Computed values

According to N12-SX, rutile-type WO$_{2}$ has a calculated energy band gap of 0.0 eV.
At the hybrid DFT (HSE06) level, tetragonal ScCs$_{2}$Cl$_{5}$ (space group P4/mmm) shows a calculated energy band gap of 5.1 eV.
At the DFT-PBEsol level, orthorhombic Co$_{2}$MnCrZr$_{2}$ (space group Cmcm) ((100)-plane biaxial strain: -1.5%) (remark: doubtful) shows a mean atomic volume of 14 Å³ per atom.
At the r²SCAN+rVV10 level, monoclinic Ta$_{2}$SnTe$_{5}$Se (space group Cm) shows a mean density of states in a window of roughly ±0.2 eV centred on E$_{F}$ of 0.365 states/eV per atom.
At the MACE-MPA-0 (machine-learned potential) level, monoclinic Hg$_{2}$Pb$_{4}$SeTe$_{5}$ (space group Cm) (remark: without LO-TO splitting) shows a highest phonon wavenumber at q = 0 (without LO–TO splitting) of 138 cm^-1.
According to hybrid DFT (HSE06), InAlPAs (space group P3m1) has a calculated direct gap E$_{g}$,dir of 1.931 eV.
At the DFT (r2SCAN) level, Ru3Ir2NiAl2 (space group P4/mmm) shows a mean density of states in a window of roughly ±0.2 eV centred on E$_{F}$ of 0.660 states/eV per atom.
According to DFT-PBEsol, rhombohedral NiBaF$_{6}$ (space group R$\bar{3}$m) (+4.5% (0001) biaxial strain, out-of-plane dimension fixed) (remark: doubtful) has a CBM effective mass of 2.33 mₑ.
At the HSE06+D3 level, triclinic C$_{22}$H$_{24}$S$_{2}$ (space group P$\bar{1}$) (2 GPa) shows a d$_{max}$ from S to its first coordination shell of 1.732 Å and a relative change in volume ΔV/V$_{0}$ of -11.88 %.
At the DFT (r2SCAN) level, Mg4Sb2N (space group I4/mmm) shows a formation enthalpy of -0.6 eV/atom.
At the hybrid DFT (HSE06) level, orthorhombic VCu$_{3}$Se$_{2}$Te$_{2}$ (space group Cmm2) (P1 ordered phase) shows a calculated energy band gap of 1.4 eV.
At the r²SCAN+D3(BJ) level, hexagonal CHF$_{3}$ (space group P6$_{3}$) (8 GPa) shows a mean atomic volume of 8 Å³ per atom.
At the PBEsol+D3 level, Cd6S2Se3Te (space group Pm) (remark: doubtful: it includes the strain energy of another functional's geometry) shows a formation enthalpy of -0.5 eV/atom.
According to HSE06+D3, monoclinic KrF$_{3}$ (space group P2$_{1}$/c) has a calculated direct gap E$_{g}$,dir of 4.769 eV.
According to DFT-PBEsol, AgFeIr2 (space group Fm-3m) has a mean atomic volume of 14 Å³ per atom.
As measured, Np (Pnma) has a volume of 19.22 Å³/atom (diffraction). At the DFT-PBEsol level, Np (space group Im-3m) shows a mean atomic volume of 17 Å³ per atom.